Computed values

DD-r2SCANH run on SnPb3S4 (Pmn21), neutral tin-on-lead antisite (SnPb) (site 1 of 2), 32-site supercell finished: calculated largest energy gap near the Fermi level = 1.346 eV, calculated E_LUMO − E_HOMO = 1.346 eV
DD-r2SCANH run on wurtzite-derived Mg2PN3 finished: calculated largest energy gap near the Fermi level = 6.226 eV, calculated E_LUMO − E_HOMO = 6.226 eV; vs measured: optical gap = 5.0 eV (at an unstated temperature, by diffuse reflectance spectroscopy)
DD-r2SCANH run on zinc metasilicate (ZnSiO3) (Ibam), tin at the zinc position (SnZn), substitution level 1/8 finished: calculated largest energy gap near the Fermi level = 5.911 eV, calculated E_LUMO − E_HOMO = 5.911 eV
LC-ωPBE run on strontium fluoroberyllate (SrBeF4) (P21/c) finished: calculated largest energy gap near the Fermi level = 15.60 eV, calculated E_LUMO − E_HOMO = 15.60 eV
HSE run on CaSrPI (R3m), lanthanum at the calcium position (LaCa), substitution level 1/7 finished: calculated largest energy gap near the Fermi level = 2.157 eV, calculated E_LUMO − E_HOMO = 0.000 eV
DD-RSH-CAM run on FeNa4O3 (Cc), neutral hydrogen interstitial defect (H_i), 48-site supercell (remark: doubtful) finished: calculated largest energy gap near the Fermi level = 1.180 eV
r2SCAN+rVV10 run on β-gallium(II) sulfide (P63/mmc), zirconium at the gallium position (ZrGa), substitution level 1/16 finished: calculated largest energy gap near the Fermi level = 1.042 eV, calculated E_LUMO − E_HOMO = 0.000 eV; vs measured: undoped GaS (P63/mmc): band gap = 2.5 eV
r²SCAN run on Pb7Se2Te5 (P-1) finished: calculated largest energy gap near the Fermi level = 0.959 eV, calculated E_LUMO − E_HOMO = 0.959 eV
HSE run on alpha-nickel molybdate finished: calculated largest energy gap near the Fermi level = 4.181 eV, calculated E_LUMO − E_HOMO = 4.181 eV, largest atomic spin magnetic moment = 1.744 μ_B; vs measured: band gap = 2.2 eV, ordered moment = 1.45 μB (for Ni, 1.5 K, neutron powder diffraction)
HSE run on CsGeBiBr6 (P312) finished: calculated largest energy gap near the Fermi level = 3.538 eV, calculated E_LUMO − E_HOMO = 3.538 eV
HSE run on ZnBa2Si2O7 (C2/c), rubidium at the barium position (RbBa), doped with 25% rubidium (remark: doubtful: the cell isn't fully relaxed) finished: calculated largest energy gap near the Fermi level = 4.694 eV, calculated E_LUMO − E_HOMO = 1.024 eV, total magnetization of the cell = 1 μ_B, largest atomic spin magnetic moment = 0.511 μ_B
HSE run on GaAl3PAs3 (Amm2), neutral As-on-P antisite, 64-atom cell finished: calculated largest energy gap near the Fermi level = 2.059 eV, calculated E_LUMO − E_HOMO = 2.059 eV
HISS run on scheelite calcium tungsten oxide, bismuth at the calcium position (BiCa), doped with 12.5% bismuth finished: calculated largest energy gap near the Fermi level = 4.718 eV, calculated E_LUMO − E_HOMO = 0.000 eV, total magnetization of the cell = 1 μ_B, largest atomic spin magnetic moment = 0.202 μ_B
HSE run on InGa3Al2As6 (P1), Sn substituting for In, 1 in 4 finished: calculated largest energy gap near the Fermi level = 1.173 eV, calculated E_LUMO − E_HOMO = 0.000 eV
HSE run on HgTl2SiTe4 (I-42m) finished: calculated largest energy gap near the Fermi level = 1.055 eV, calculated E_LUMO − E_HOMO = 1.055 eV
TM run on CuNaK2F6 elpasolite, oxygen at the fluorine position (OF), doped with 16.7% oxygen finished: calculated largest energy gap near the Fermi level = 4.045 eV, calculated E_LUMO − E_HOMO = 0.000 eV
HSE run on SnPb6Se4Te3 (Cm), neutral vacancy on the lead sublattice (VPb) (site 1 of 6), 42-site supercell finished: calculated largest energy gap near the Fermi level = 0.686 eV, calculated E_LUMO − E_HOMO = 0.000 eV
HSE run on Ga5InPAs5 (Pm), neutral fluorine interstitial defect (F_i), 24-site supercell finished: calculated largest energy gap near the Fermi level = 1.262 eV, calculated E_LUMO − E_HOMO = 0.000 eV
HSE run on ordered Ga0.875Al0.125As (Fmm2) finished: calculated largest energy gap near the Fermi level = 1.537 eV, calculated E_LUMO − E_HOMO = 1.537 eV
HSE06+D3(BJ) run on InGaSeTe (P3m1), neutral Se vacancy (site 1 of 3), 36-atom cell finished: calculated largest energy gap near the Fermi level = 0.724 eV, calculated E_LUMO − E_HOMO = 0.724 eV
HSE run on Zn2CdMg3O6 (P-4m2), copper at the magnesium position (CuMg) (site 2 of 2), substitution level 1/12 finished: calculated largest energy gap near the Fermi level = 2.529 eV, calculated E_LUMO − E_HOMO = 2.529 eV, total magnetization of the cell = 1 μ_B, largest atomic spin magnetic moment = 0.778 μ_B
r²SCAN run on MgMoN2 (P63/mmc), Mn substituting for Mg, 5.56% Mn finished: calculated largest energy gap near the Fermi level = 0.822 eV, calculated E_LUMO − E_HOMO = 0.822 eV
GGA-PBEsol run on triclinic W2La2O9, praseodymium at the lanthanum position (PrLa) (site 1 of 2), substitution level 1/4 (remark: doubtful) finished: calculated largest energy gap near the Fermi level = 2.004 eV, calculated E_LUMO − E_HOMO = 0.187 eV
HSE run on Nb2SnBaO8 (P-1) finished: calculated largest energy gap near the Fermi level = 5.908 eV, calculated E_LUMO − E_HOMO = 5.908 eV